Tl2P2S6 [Immm] | strained cells' stresses (r²SCAN+rVV10) | longitudinal modulus used as AMSET input 38 GPa
anti-rutile dititanium nitride | DFT (r2SCAN) | formation energy -1.46 eV per atom [experiment: formation enthalpy -397.4 kJ/mol (handbook value quoted as experimental)]
CsCl-type RhIn [Pm-3m] | Meep, on r²SCAN | dense-line contrast of the mask 98.8 % | two-pitch best-focus delta of the mask 7.2 nm
Ba2NiUO6 [Fm-3m] | r²SCAN+U (remark: without scattering by spins) | κph,a (300 K, r2SCAN+U BTE) 4.58 W m⁻¹ K⁻¹ | lattice thermal conductivity along the b axis at 300 K (BTE, r2SCAN+U) 4.58 W m⁻¹ K⁻¹ | c-axis lattice thermal conductivity at 300 K from the Boltzmann transport equation with r2SCAN+U 4.58 W m⁻¹ K⁻¹ | r2SCAN+U Boltzmann-transport lattice thermal conductivity κl along the highest-κ direction at 300 K 4.58 W m⁻¹ K⁻¹ | κl,avg (300 K, isotopically pure, BTE, r²SCAN+U) 4.59 W m⁻¹ K⁻¹
Hf2ZrN4 [Pnma] | hybrid DFT (HSE06) | calculated smallest direct band-gap energy Eg,dir 0.60 eV | calculated band gap including spin-orbit coupling 0.60 eV
Sm-type thulium | DFT (r2SCAN) | D_calc 9.25 g cm⁻³ | electronic DOS g(EF) 0.70 per eV per atom [experiment: Tm (P63/mmc): density 9.314 g/cm³ (298 K)]
Yb2Zn17 [R-3m] | DFT (r2SCAN) | D_calc 8.19 g cm⁻³ | energy relative to the most stable decomposition products -1 meV atom⁻¹ | E_coh 1.76 eV per atom
InAsSe [Pnma] | HSE06 with spin-orbit coupling where it matters, averaged at 300 K, over all directions | direction-averaged hole mass from HSE06 0.59 m_0
MnNi5 [Cmmm] | DFT (r2SCAN) | V/N 11.0 Å3/atom
iodine oxide trifluoride [P212121] | r²SCAN+D4 | K0 14 GPa
sulvanite-type copper vanadium selenide, temperature: 300 | hybrid DFT (HSE06) | κL,c (300 K, BTE, HSE06) 5.40 W m⁻¹ K⁻¹ [experiment: thermal conductivity 4.27 W/(m K) (295 K, laser flash)]
orthorhombic CrVO4 [Cmcm] | DFT (r2SCAN) | shear modulus G 64 GPa | Young's modulus (Y) 160 GPa
L-LiTa3O8 | DFT (r2SCAN) | K0 120 GPa
dizirconium silicide [I4/mcm] | DFT (r2SCAN) | D_calc 6.01 g cm⁻³ | energy relative to the most stable decomposition products -46 meV atom⁻¹ | electronic DOS g(EF) 0.44 per eV per atom [experiment: density 6.04 g/cm³ (Al2Cu type)]
HoY7O12 [I212121] | DFT (r2SCAN) | K0 150 GPa
beta-tin(II) sulfide [Cmcm] | G₀W₀@r²SCAN | onset of fast impact ionization (II) by conduction electrons in one-shot GW 4.53 eV | calculated G0W0 band gap used for the impact ionization rates 0.64 eV | hole energy at the onset of rapid impact ionization from G₀W₀ 4.3 eV | electron lifetime τ(Ec + 15 eV) from G_0W_0 0.47 fs [experiment: SnS (α, herzenbergite): band gap 1.1 eV (bulk)]